Computed values

When Ti2Tc3 in I4/mmm is calculated with G₀W₀@r²SCAN, the lifetime of electrons at 2 eV by G0W0 is 12.23 fs, the inelastic mean free path of electrons at 2 eV by G0W0 is 3.0 nm, the inelastic mean free path of electrons at 5 eV by G0W0 is 1.1 nm, the lifetime of holes at 2 eV by G0W0 is 8.9 fs and the inelastic mean free path of holes at 2 eV by G0W0 is 2.5 nm.

When the titanium selenide TiSe5 in No. 63 is calculated with vdW-DF3-opt2, the volume is 24.0 Å³ per atom.

When the strontium indium phosphide Sr3InP3 in No. 62 is calculated with Boltzmann equation in the hybrid HSE06, the share of the lattice thermal conductivity that is tunnelling between modes at 300 K by the Boltzmann equation in HSE06 is 10.07 %, the ratio of the best direction's lattice thermal conductivity to the worst's at 300 K by the Boltzmann equation in HSE06 is 2.36, the lattice thermal conductivity in its worst direction at 300 K by the Boltzmann equation in HSE06 is 1.25 W/(m K), the mean width of the phonons, as a share of their frequency, at 300 K by the Boltzmann equation in HSE06 is 1.90 % and the mean lattice thermal conductivity in HSE06 at 300 K is 1.9 W/(m K).

We ran r2SCAN meta-GGA on the (210) surface plane of vanadium phosphide V3P in No. 86 and found that its surface energy is 2.54 J/m².

When Zr2CoGa8 in P4/mmm is calculated with G₀W₀@r²SCAN, the lifetime of electrons at 2 eV by G0W0 is 11.3 fs, the inelastic mean free path of electrons at 2 eV by G0W0 is 4.6 nm, the inelastic mean free path of electrons at 5 eV by G0W0 is 1.2 nm, the lifetime of holes at 2 eV by G0W0 is 8.9 fs and the inelastic mean free path of holes at 2 eV by G0W0 is 2.9 nm.

We ran r²SCAN+rVV10, averaged at 300 K on the indium aluminum selenide InAlSe3 in No. 169 and found that its mean hole mass is 1.66 mₑ.

When the (111) surface of Ca2La2MgTi3O12 in P1 is calculated with r2SCAN meta-GGA, the surface energy is 1.34 J/m².

When the calcium titanium nitride CaTi2N3 in No. 164 (spin-orbit: if heavy) is calculated with anisotropic Eliashberg theory in r²SCAN, the superconducting temperature by anisotropic Eliashberg theory in r2SCAN, with any correction for spin-orbit coupling is 11.4 K.

When the (102) surface of CaHo2Zn3 in P4/mmm is calculated with r2SCAN meta-GGA, the surface energy is 1.17 J/m².

We ran r2SCAN meta-GGA on Nb3W2Mo4 in P-3m1 and found that its volume is 16.3 Å³ per atom.

When intermetallic HfRu in No. 227 is calculated with r2SCAN meta-GGA, the density is 13.82 g/cm³, the energy above competing phases is 746 meV/atom, the cohesive energy is 6.45 eV/atom and the states at Fermi level is 0.74 per eV per atom.

We ran r²SCAN+rVV10 on intermetallic In4PbBi3(001) in No. 140 and found that its surface energy is 0.53 J/m².

When the neodymium platinum oxide Nd2Pt2O7 in No. 227 is calculated with HSE06 hybrid DFT (remark: 4f levels left out), the theoretical band gap is 2.70 eV.

When CsO8P3 in No. 2 (element: P, site: P3) is calculated with BSE on r²SCAN, the depth of the P K edge's first peak under the conduction band by the Bethe-Salpeter equation is 2.2 eV and the linear dichroism of the P K edge is 1.64 Mb.

When the iron bismuth oxide Fe2BiO in No. 141 is calculated with r2SCAN meta-GGA, the largest atomic moment is 2.88 μB, the magnetisation is 0.00 T, the size of the spin polarisation at Fermi level is 0.00 % and the lead of parallel spins over the best other order is -88 meV per magnetic atom.

We ran r²SCAN+rVV10 on Ga2SiTe(211) in No. 122 and found that its surface energy is 0.84 J/m².

When BCrNi2O5 ludwigite is calculated with r²SCAN+U, the shear modulus is 93 GPa and the Young's modulus is 242 GPa.

When the manganese chromium fluoride MnCrF5 in No. 15 is calculated with r²SCAN+U, the theoretical least direct gap is 3.32 eV.

When AsLiO3 in No. 161 is calculated with r2SCAN meta-GGA, the volume is 8.5 Å³ per atom. In experiments on AsLiO3 (R-3), the volume is 9.48 Å³/atom (diffraction).

We ran r2SCAN meta-GGA on beta-Hf2O9P2 and found that its bulk modulus is 169 GPa.

When the magnesium mercury telluride MgHg2Te3 in No. 9 is calculated with r²SCANh, the theoretical least direct gap is 1.11 eV, the theoretical band gap with spin-orbit coupling is 0.85 eV, the density is 6.46 g/cm³ and the energy above competing phases is 11 meV/atom.

When intermetallic Rb2Cd17 in No. 166 is calculated with r2SCAN meta-GGA, the energy of formation is -0.05 eV per atom.

When the yttrium aluminum nitride YAl3N4 in No. 8 is calculated with r2SCAN meta-GGA, the density is 3.84 g/cm³, the energy above competing phases is 279 meV/atom and the cohesive energy is 5.70 eV/atom.

We ran r2SCAN meta-GGA on the indium tin sulfide In2SnS in No. 122 and found that its volume is 30.9 Å³ per atom.